GGA-PBEsol run on ThSi2-type BaGe2 (space group I41/amd) finished: volume = 27.1 Å³ per atom; vs lab value: volume = 27.76 Å³/atom (diffraction)